{"compound": "cubic MnRb₂F₆", "method": "GW (G0W0@r2SCAN)", "calculated direct band gap [eV]": 7.22, "calculated E_g (with SOC) [eV]": 7.21, "absolute energy difference between the majority- and minority-spin VBMs [eV]": 1.16, "energy separation between the spin-up and spin-down conduction band minima [eV]": 0.11, "QP weight at the VBM": 0.76, "CBM quasiparticle weight Z": 0.77}
{"compound": "chalcopyrite SnBeAs₂", "space_group": "No. 122", "method": "DFT-HSE06", "calculated direct band gap [eV]": 1.55, "calculated E_g (with SOC) [eV]": 1.21, "calculated min. direct gap (incl. SOC) [eV]": 1.42}
{"compound": "Yb₂BaSi₃O₁₀", "space_group": "No. 11", "method": "DFT-HSE06", "calculated direct band gap [eV]": 4.84}
{"compound": "Cs7Fe2O8", "space_group": "P21/c", "method": "DFT-HSE06", "calculated direct band gap [eV]": 1.56}
{"compound": "YCaAsSe", "space_group": "No. 160", "method": "DFT-HSE06", "calculated direct band gap [eV]": 1.93, "calculated E_g (with SOC) [eV]": 0.96, "calculated min. direct gap (incl. SOC) [eV]": 1.91}
{"compound": "NpO₈I₂", "space_group": "No. 14", "method": "DFT-HSE06", "calculated direct band gap [eV]": 3.45}
{"compound": "K2SrPaS4", "space_group": "P2/m", "method": "r2SCAN+rVV10", "calculated direct band gap [eV]": 0.71, "calculated E_g (with SOC) [eV]": 0.49}
{"compound": "Mg₄SiTe₆", "space_group": "No. 9", "method": "DFT-HSE06", "calculated direct band gap [eV]": 1.37, "calculated E_g (with SOC) [eV]": 1.28, "calculated min. direct gap (incl. SOC) [eV]": 1.28}
{"compound": "Na2BiIO6", "space_group": "P21/c", "method": "DFT-r2SCAN", "calculated direct band gap [eV]": 2.67, "calculated E_g (with SOC) [eV]": 1.87}
{"compound": "Ga₂K₂As₂O", "space_group": "No. 12", "method": "DFT-HSE06", "calculated direct band gap [eV]": 1.83, "calculated E_g (with SOC) [eV]": 1.64}
{"compound": "In2MoSbO8", "space_group": "Cmmm", "method": "GW (G0W0@r2SCAN)", "calculated direct band gap [eV]": 2.63, "calculated E_g (with SOC) [eV]": 2.47, "QP weight at the VBM": 0.75, "CBM quasiparticle weight Z": 0.75}
{"compound": "RhPbLiF₆", "space_group": "No. 163", "method": "DFT-HSE06", "calculated direct band gap [eV]": 4.07, "calculated E_g (with SOC) [eV]": 3.87, "calculated min. direct gap (incl. SOC) [eV]": 3.94}
{"compound": "α-GaTe", "experiment": "band gap 1.8 eV (layered, 0 K)", "method": "DFT-HSE06", "calculated direct band gap [eV]": 1.70, "calculated E_g (with SOC) [eV]": 1.62, "calculated min. direct gap (incl. SOC) [eV]": 1.64}
{"compound": "shortite Na₂Ca₂C₃O₉", "experiment": "optical gap 6.05 eV (powder, UV cutoff edge in diffuse reflectance)", "method": "DFT-HSE06", "calculated direct band gap [eV]": 6.66, "calculated E_g (with SOC) [eV]": 6.66}
{"compound": "ZnBaSiS₄", "space_group": "No. 43", "method": "DFT-HSE06", "calculated direct band gap [eV]": 4.26, "calculated E_g (with SOC) [eV]": 4.14}
{"compound": "LiClO₄·H₂O", "space_group": "No. 15", "method": "DFT-HSE06", "calculated direct band gap [eV]": 8.05, "calculated E_g (with SOC) [eV]": 8.02}
{"compound": "Na₂CsBSe₃", "space_group": "No. 59", "method": "DFT-HSE06", "calculated direct band gap [eV]": 2.95, "calculated E_g (with SOC) [eV]": 2.86}
{"compound": "Ca3AlN3", "space_group": "P21/c", "method": "GW (G0W0@r2SCAN)", "calculated direct band gap [eV]": 4.06, "QP weight at the VBM": 0.75, "CBM quasiparticle weight Z": 0.81}
{"compound": "RbAcPd6O8", "space_group": "Pm-3", "method": "DFT-HSE06", "calculated direct band gap [eV]": 0.36, "calculated E_g (with SOC) [eV]": 0.29, "calculated min. direct gap (incl. SOC) [eV]": 0.29}
{"compound": "C8H20ClLiO8", "space_group": "C2/c", "method": "DFT-HSE06", "calculated direct band gap [eV]": 7.62, "calculated E_g (with SOC) [eV]": 7.58}
{"compound": "W3MoS8", "space_group": "P-6m2", "experiment": "Mo0.25W0.75S2 (alloy, P63/mmc): optical gap 1.9 eV (1 layer, reflectance contrast at room temperature), band gap 2.27 eV (1 layer, 300 K, scanning tunnelling spectroscopy)", "method": "GW (G0W0@r2SCAN)", "calculated direct band gap [eV]": 1.98, "QP weight at the VBM": 0.76, "CBM quasiparticle weight Z": 0.74, "calculated E_g (with SOC) [eV]": 1.39, "calculated min. direct gap (incl. SOC) [eV]": 1.80}
{"compound": "FeCO₅", "space_group": "No. 1", "method": "r2SCAN+U+rVV10", "calculated direct band gap [eV]": 1.62}
{"compound": "VZnBi₂O₆", "space_group": "No. 99", "method": "DFT-HSE06", "calculated direct band gap [eV]": 2.62, "calculated E_g (with SOC) [eV]": 2.16}
{"compound": "Ba3SrOs2O9", "space_group": "P-3m1", "method": "DFT-HSE06", "calculated direct band gap [eV]": 2.49}
{"compound": "Sr₃SbAs₂", "space_group": "No. 189", "method": "DFT-HSE06", "calculated direct band gap [eV]": 1.29, "calculated E_g (with SOC) [eV]": 0.21, "calculated min. direct gap (incl. SOC) [eV]": 1.19}
{"compound": "NiPbCs₂Cl₆", "space_group": "No. 225", "method": "DFT-HSE06", "calculated direct band gap [eV]": 3.48, "calculated E_g (with SOC) [eV]": 3.24}
{"compound": "NpCeSr₂P₄", "space_group": "No. 10", "method": "r2SCAN+rVV10", "calculated direct band gap [eV]": 0.65, "calculated E_g (with SOC) [eV]": 0.48}
{"compound": "C₄H₃BF₂LiNO₄", "space_group": "No. 62", "method": "r2SCAN+rVV10", "calculated direct band gap [eV]": 4.38}
{"compound": "RbVH2Cl8", "space_group": "P-1", "method": "DFT-HSE06", "calculated direct band gap [eV]": 2.02, "calculated E_g (with SOC) [eV]": 1.95}
{"compound": "EuIF", "space_group": "P4/nmm", "method": "DFT-HSE06", "calculated direct band gap [eV]": 3.38, "calculated E_g (with SOC) [eV]": 3.08}
{"compound": "Cd₃CeCs₂F₁₂", "space_group": "No. 166", "method": "DFT-HSE06", "calculated direct band gap [eV]": 2.96, "calculated E_g (with SOC) [eV]": 2.89}
{"compound": "SnMgTl₂Se₄", "space_group": "No. 121", "method": "r2SCAN+rVV10", "calculated direct band gap [eV]": 0.89, "calculated E_g (with SOC) [eV]": 0.68}